Simulation summary

rev-vdW-DF2 gives calcite-type iron borate an average volume per atom of 9.0 Å3/atom. In experiments on FeBO3 (R-3c), the volume is 8.95 Å³/atom (diffraction). PBE+D3 gives Tl₆SI₄ in P4/mnc, #128 an average volume per atom of 36.9 Å3/atom. As measured, it has a volume of 36.69 Å³/atom (293 K, diffraction). optB88-vdW gives rhombohedral perovskite cesium germanium triiodide an average volume per atom of 43.0 Å3/atom. Measurements on it find a volume of 42.79 Å³/atom (293 K, diffraction). PBE+D3 predicts that CsErZnTe₃ in Cmcm, #63 has an average volume per atom of 34.6 Å3/atom. When it is measured, the volume is 35.01 Å³/atom (153 K, diffraction).